Calculated properties

crystal  space group  system  experiment  theory  remark  result
ordered Mo₀.₂₅W₀.₇₅O₃  P1  -  -  BEEF-vdW  -  volume per atom 14.1 Å3/atom
Cu1 In1 Ni1 Zr1  F-43m  -  -  HSE06 hybrid DFT  -  formation energy -0.41 eV/atom
SrCa3S4  P4/mmm  -  -  DD-RSH-CAM  -  calculated bandgap 4.06 eV
Au3 Bi2 Ga1  I4/mmm  -  -  HSE06 hybrid DFT  -  volume per atom 23.9 Å3/atom
ordered Mg₀.₈Zn₀.₂S₀.₄Te₀.₂Se₀.₄  Cm  -  -  BEEF-vdW  -  hole effective mass m_h* harmonically averaged over directions 0.589 mₑ; alloy formation enthalpy from the Imm2 parent compounds Mg₄ZnS₂Se₃ and Mg₄ZnS₂Te₃ 14.32 meV/atom
CdZn2SeTe2  P3m1  -  -  DFT (PBEsol)  doubtful  c-axis lattice thermal conductivity at room temperature 3.362 W/(m K)
C1 Ge7  Amm2  +1.6% biaxial strain in the (001) plane  -  PBEsol+D3(BJ)  -  volume per atom 19.8 Å3/atom
Au1 Ge1 P2  I-42d  -  -  WC  -  calculated bandgap 0.00 eV
Ni2Sn  Pmmn  -  -  DFT-LDA  -  DOS within ~0.2 eV of E_F 0.475 states/eV per atom
TlCdRhBr6  P312  -  -  PET-MAD-S 1.6 (machine-learned potential)  -  min. optical phonon freq. at Γ (imag. as negative) 17.87 cm^-1
CaCu2SiS4  I-42m  -0.8% uniaxial strain along [100]  -  DFT-LDA  -  volume per atom 18.7 Å3/atom
Ba3 O9 Sr1 Ta2  P-3m1  -2% biaxial strain in the (0001) plane  -  r2SCAN meta-GGA  -  ΔE vs. the undeformed cell 8.016 meV/atom; avg. in-plane stress (+ = tension) -4.209 GPa
Ge1 Mg1 O3 S1 Zn2  Pmm2  -  -  r2SCAN+rVV10  doubtful: the cell and its end members may not have kept one structure  alloy formation enthalpy from the Pmm2 parent compounds MgGeZn₂O₄ and MgGeZn₂S₄ 35.16 meV/atom
Mg2 O1 Sc6  Fm-3m  -  -  DFT-LDA  -  min. optical phonon freq. at Γ (imag. as negative) 58.08 cm^-1
Co1 Ta3 W2  P4/mmm  on the lattice of Ta3W2Mo  -  r2SCAN meta-GGA  -  min. optical phonon freq. at Γ (imag. as negative) 64.17 cm^-1
ordered Ta₀.₅Nb₁.₅GaB  Cm  -  -  PET-OMat-S (machine-learned potential)  -  Hill shear modulus 89.01 GPa; aggregate Young's modulus Y (VRH) 224.0 GPa; ω_max(Γ) of the simulation cell 667.7 cm^-1; alloy formation enthalpy from the R3m parent compounds Ta₂GaB and Nb₂GaB 1.353 meV/atom; Voigt-Reuss-Hill Poisson ratio ν_VRH 0.259; polycrystalline P-wave velocity 5.710 km s⁻¹
YAlN2  P3m1  +3% uniaxial strain along [1-100], other dimensions held  -  HSE06 hybrid DFT  -  calculated bandgap 2.79 eV
ordered In₀.₅Al₀.₅P₀.₅Sb₀.₅  P222₁  -  -  DFT-LDA  -  calculated min. direct gap 0.295 eV
In5 N4 P1  R3m  -  -  HSE06 hybrid DFT  -  volume per atom 17.2 Å3/atom
Al6 Sc1 Ti1  P4/mmm  -  -  r2SCAN meta-GGA  -  phonon-limited basal-plane resistivity at room temperature 11.20 μΩ cm; phonon-limited resistivity along the c axis at room temperature 10.80 μΩ cm; electron-phonon coupling constant λ 0.266; mean free path l_e of conduction electrons at room temperature 14.46 nm
A15 Mo₃Ir  -  at 2.5 GPa  Mo3Ir (Pm-3n) at ambient pressure: band gap = 0 eV (a metal, no gap)  HSE06 hybrid DFT  -  calculated bandgap 0.00 eV
Ni1 Pd2 Ti2  Cm  -  -  AM05  doubtful: it includes the strain energy of another functional's geometry  formation energy -0.49 eV/atom
LaFe2Ge2  I4/mmm  +1.6% uniaxial strain along [100]  -  HSE06 hybrid DFT  -  min. optical phonon freq. at Γ (imag. as negative) 105.2 cm^-1
Cl2 Hg1 O2 Sr2  C2/m  -  -  evGW@r2SCAN  -  calculated bandgap 6.34 eV
Mg3Y6Al2In  Immm  -  -  rev-vdW-DF2  doubtful: it includes the strain energy of another functional's geometry  formation energy -0.33 eV/atom
Co5 Si1  Cmmm  -  -  r2SCAN meta-GGA  doubtful  volume per atom 10.9 Å3/atom
ordered Mg₀.₇₅Zn₀.₂₅O  Pm-3m  -  -  r2SCAN meta-GGA  -  unit-cell edge length a 4.218 Å; calculated density 4.475 g/cm3; average distance from each atom to its closest neighbor 2.109 Å; distance from oxygen to the closest atom in its first coordination shell 2.109 Å; maximum first-shell bond length around oxygen 2.109 Å
dicobalt silicide (Co₂Si)  P-62m  on the lattice of Pd2Si  -  BEEF-vdW  -  DOS within ~0.2 eV of E_F 1.199 states/eV per atom; DOS spin polarization near E_F -78.11 %; largest on-site spin moment 1.443 μ_B
K2 Mg1 S4 Si1  I-42m  -  -  MACE-MPA-0 (machine-learned potential)  -  min. optical phonon freq. at Γ (imag. as negative) 60.73 cm^-1
N1 S1 Y2  R3m  -  -  PET-OMat-S (machine-learned potential)  without LO-TO splitting  highest-frequency Γ mode without LO–TO splitting 372 cm^-1
Rb4HClBr2  P2/m  -  -  DFT (PBEsol)  -  volume per atom 35.8 Å3/atom
As1 Ba4 Cl5  Immm  -  -  DFT (PBEsol)  -  Hill shear modulus 12.67 GPa; aggregate Young's modulus Y (VRH) 32.91 GPa; ω_max(Γ) of the simulation cell 184.8 cm^-1; Voigt-Reuss-Hill Poisson ratio ν_VRH 0.299; polycrystalline P-wave velocity 3.412 km s⁻¹; S-wave velocity of the polycrystalline material 1.827 km s⁻¹